First-principles data

GGA-PBEsol predicts that rhombohedral Li4Rh2CdPb in R3m, #160 has a DOS near E_F (about ±0.2 eV) of 0.345 states/eV per atom.
revTPSS gives trigonal Nb6WC2P5 in P3m1, #156 a DOS near E_F (about ±0.4 eV) of 0.366 states/eV per atom.
LDA predicts that trigonal Zn4Ta2O9 in P-3c1, #165 ((10-10) in-plane biaxial strain of +3%, no out-of-plane cell relaxation) has a ⟨σ_∥⟩ (tension positive) of 10.65 GPa.
r²SCAN gives Heusler MnCo2Si in Fm-3m, #225 (at 2.5 gigapascals) a net spin moment of 1.25 Bohr magnetons per atom. In experiments on MnCo2Si (full-Heusler, Fm-3m) at ambient pressure, the saturation moment per atom is 1.27 μB (bulk).
r²SCAN predicts that cubic SrTiO3 in Pm-3m (+2% biaxial strain in the (001) plane) has a mean atomic volume of 12.3 Å³ per atom. In experiments on unstrained SrTiO3 (Pm-3m), the volume is 11.91 Å³/atom (diffraction).
GGA-PBE predicts that Fe2CrCGe in Cmcm has a ΔH_f of 0.01 eV atom⁻¹.
GGA-PBEsol predicts that rhombohedral Li4Rh2MgPb in R3m, #160 has a mean atomic volume of 15.3 Å³ per atom.
PET-MAD-S 1.6 (machine-learned potential) predicts that orthorhombic SiGe in Amm2, #38 ((100) in-plane biaxial strain of -1.2%) has a strain energy per atom of 3.005 meV per atom and a ⟨σ_∥⟩ (tension positive) of -1.954 GPa.